Computed values

Hf₃S₂Te₄ in P3m1, #156; rev-vdW-DF2; density of states within about 0.2 eV of the Fermi level 0.240 states/eV per atom
ordered Cd₀.₅Zn₀.₅O in Pmmm, #47, external pressure of 8 GPa; HSE06+D3; volume 10.9 Å³ per atom
CaSc₂FeO₆ in R3̄, #148; LAK; magnetic moment 0.20 μB per atom
ordered CuAl₀.₅Ga₀.₅S₀.₅Se₁.₅ in P1, #1; TM; calculated band gap 0.92 eV
Na₂AlBO₄ in I4̄, #82; SevenNet-l3i5 (machine-learned potential); lowest optical phonon at the zone centre (negative if imaginary) 125.7 cm⁻¹
Fe₅B₂Si in I4/mcm, #140; BEEF-vdW; calculated band gap 0.00 eV; vs measured: band gap = 0 eV (metallic, no gap)
WNb₂S₆ in P6̄m2, #187; r2SCAN+D3(BJ); formation energy -1.15 eV per atom
CH₇P₇O₄ in Pc, #7, +1% isotropic strain within the (100) plane; r2SCAN+D3(BJ) (remark: doubtful); hole mass (harmonic mean over directions) 1.542 m_e
Sn₃WSe₈ in R3̄m, #166; rMS-RPBEl (remark: doubtful: the average over energy may be far from the value at the Fermi level itself, and can even change the other way); density of states within about 0.4 eV of the Fermi level 0.454 states/eV per atom
Be₃HgS₄ in P4̄3m, #215; GGA-PBEsol; bulk modulus 86 GPa
Si₅Sn in Cmmm, #65; OFR2; calculated band gap 0.00 eV
BaVAs₂O₈ in C2/m, #12; r2SCAN-L; magnetic moment 0.08 μB per atom